First-principles data

According to HSE06@PBE, a Cd substitutional on Ba in Ba2HfZrO6 (P4/mmm) (1-in-8 replacement) has a computed widest gap near the Fermi level of 3.941 eV and a computed gap between filled and empty levels of 3.941 eV.
At the DFT (PBEsol) level, a neutral O vacancy (6-fold site) in Ba2CaWO6 (I4/m) (periodic cell with 30 atoms) (remark: doubtful) shows a computed widest gap near the Fermi level of 2.294 eV. Measurements on undoped Ba2CaWO6 (I4/m) find an optical gap of 3.6 eV (at room temperature, from the onset of optical absorption).
At the DFT-LDA level, a neutral Sc vacancy (site 3 of 3) in Sc2AlN3 (P-3m1) (periodic cell with 48 atoms) shows a computed widest gap near the Fermi level of 0.618 eV and a computed gap between filled and empty levels of 0.000 eV.
At the PBE+D3(BJ) level, Na substituting for Ca in Ca2SiCO6 (R32) (25% Na) shows a computed widest gap near the Fermi level of 3.690 eV and a computed gap between filled and empty levels of 0.000 eV.
At the DFT (PBEsol) level, KLiTa2O6 (Pmm2) shows a computed widest gap near the Fermi level of 2.102 eV and a computed gap between filled and empty levels of 2.102 eV.
According to HSE06@PBE, a neutral interstitial O atom in Ga3PAs2 (P3m1) (biaxial ε∥ = -0.75% in (0001) ({111} in cubic indices), 24 atoms/cell) has a computed widest gap near the Fermi level of 1.396 eV and a computed gap between filled and empty levels of 1.396 eV.
According to DFT-LDA, a F substitutional on O in stishovite (SiO2) (doped at 1 in 16, biaxially strained by -3.6% in the (001) plane) has a computed widest gap near the Fermi level of 4.545 eV and a computed gap between filled and empty levels of 0.000 eV. Experimentally, undoped SiO2 (P42/mnm) has an optical gap of 8.75 eV (single crystal, 290 K, optical absorption threshold).
According to HSE06@PBE, RbLaO2 (R-3m) has a computed widest gap near the Fermi level of 5.000 eV and a computed gap between filled and empty levels of 5.000 eV.
At the DFT (PBEsol) level, Ni substituting for Fe in rhombohedral BiFeO3 (R3c) (1 in 6) shows a computed widest gap near the Fermi level of 0.281 eV and a computed gap between filled and empty levels of 0.000 eV.
According to PBE0, a neutral Ba vacancy (site 4 of 4) in Ba4Cu2O3S3 (P1) (36-atom cell) (remark: doubtful) has a computed widest gap near the Fermi level of 1.195 eV.
According to HSE06 hybrid DFT, a Te substitutional on Cl (next to 3 Ca and 3 Sr) in BaSrCa2N2Cl2 (R3m) (1-in-8 replacement) has a computed widest gap near the Fermi level of 2.582 eV, a computed gap between filled and empty levels of 0.000 eV, a net spin moment of the cell of 1 μB and a largest spin moment on one atom of 0.218 μB.
According to rVV10, Mo4Se3Te5 (Cm) has a computed widest gap near the Fermi level of 0.622 eV and a computed gap between filled and empty levels of 0.622 eV.
According to HSE06 hybrid DFT, a F substitutional on O in anti-CdCl2-type Cs2O (25% F doping, +2% biaxial strain in the (0001) plane) (remark: doubtful: the moment doesn't fit the electron count, so bands are partly filled on this k-mesh) has a computed widest gap near the Fermi level of 1.101 eV, a computed gap between filled and empty levels of 0.000 eV, a net spin moment of the cell of 0.506 μB and a largest spin moment on one atom of 0.005 μB. Experimentally, undoped Cs2O (R-3m) has a band gap of 2.0 eV.
According to HSE06@PBE, Zn4GeSiO8 (I-4) has a computed widest gap near the Fermi level of 4.275 eV and a computed gap between filled and empty levels of 4.275 eV.
At the DFT (PBE) level, F substituting for O (4-fold site) in BaSnHf2O6 (Pmm2) (8.33% F) shows a computed widest gap near the Fermi level of 2.993 eV and a computed gap between filled and empty levels of 0.000 eV.
At the HSEsol level, a neutral Rb vacancy in Rb2PbCl6 (Fm-3m) (periodic cell with 36 atoms) shows a computed widest gap near the Fermi level of 1.692 eV and a largest spin moment on one atom of 0.036 μB.
According to HSE06@PBE, Na2ZnSe2 (Ibam) has a computed widest gap near the Fermi level of 2.679 eV and a computed gap between filled and empty levels of 2.679 eV. As measured, it has a band gap of 2.9 eV (powder, diffuse reflectance).
At the HSE03 level, a neutral As-on-P antisite in Al3PAsSb (P3m1) (periodic cell with 24 atoms) shows a computed widest gap near the Fermi level of 0.922 eV and a computed gap between filled and empty levels of 0.922 eV.
According to HSE06@PBE, SnGe3Si2N8 (Pm) has a computed widest gap near the Fermi level of 3.695 eV and a computed gap between filled and empty levels of 3.695 eV.
At the RPBE level, a neutral Al vacancy in Mg2AlNbO6 (R3) (40-atom cell) shows a computed widest gap near the Fermi level of 3.583 eV and a computed gap between filled and empty levels of 0.109 eV.
At the optB88-vdW level, a Si substitutional on In in ordered Sc0.75In0.25N (C2/m) (1-in-4 replacement) shows a computed widest gap near the Fermi level of 0.814 eV and a computed gap between filled and empty levels of 0.000 eV.
According to HSE06@PBE, Mo2Se3Te (P3m1) has a computed widest gap near the Fermi level of 1.155 eV and a computed gap between filled and empty levels of 1.155 eV. Experimentally, Mo2Se3Te (alloy, P63/mmc) has an optical gap of 1.42 eV (1 layer, photoluminescence peak).
At the HSE06 hybrid DFT level, YAl7N8 (Cmmm) shows a computed widest gap near the Fermi level of 4.505 eV and a computed gap between filled and empty levels of 4.505 eV.
At the DFT (PBEsol) level, a neutral Si vacancy in SiC7 (P-42m) ((001)-oriented, in-plane biaxial strain of -1%, supercell size 32 atoms) shows a computed widest gap near the Fermi level of 0.756 eV and a computed gap between filled and empty levels of 0.000 eV.
At the B3LYP level, YLuTa2O8 (P2) shows a computed widest gap near the Fermi level of 5.995 eV and a computed gap between filled and empty levels of 5.995 eV.
According to DFT (PBEsol), GeSi7 (R3m) has a computed widest gap near the Fermi level of 0.421 eV and a computed gap between filled and empty levels of 0.421 eV.
According to DFT (PBEsol), β-CrPO4 (Cmcm) (remark: not the ground state) has a computed widest gap near the Fermi level of 0.708 eV and a computed gap between filled and empty levels of 0.708 eV.
According to PBE+D3(BJ), In8TeSSe6 (R3m) has a computed widest gap near the Fermi level of 0.324 eV and a computed gap between filled and empty levels of 0.324 eV.
According to HSE06@PBE, a neutral Si-on-Sn antisite (site 1 of 2) in Sn2Si3C5 (Cm) (30-atom cell) has a computed widest gap near the Fermi level of 1.996 eV and a computed gap between filled and empty levels of 1.996 eV.
At the r2SCAN+D3(BJ) level, a Zn substitutional on Sb in trigonal SbI3 (dopant: Zn, 25%) shows a computed widest gap near the Fermi level of 2.222 eV and a computed gap between filled and empty levels of 0.000 eV. As measured, undoped SbI3 (R-3) has a band gap of 2.2 eV.
At the DFT-LDA level, W2Mo2Se5Te3 (Cm) shows a computed widest gap near the Fermi level of 0.732 eV and a computed gap between filled and empty levels of 0.732 eV.
According to PBE0, N substituting for O (4-fold site) in Sr2NiMoO6 (I4/m) (8.33% N) (remark: doubtful: the run may have ended in a false, metastable or unconverged electronic or spin state) has a computed widest gap near the Fermi level of 0.531 eV, a computed gap between filled and empty levels of 0.000 eV and a largest spin moment on one atom of 1.625 μB. In the lab, Sr2NiMoO6 (I4/m) shows a band gap of 2.1 eV (nanostructure, optical absorption).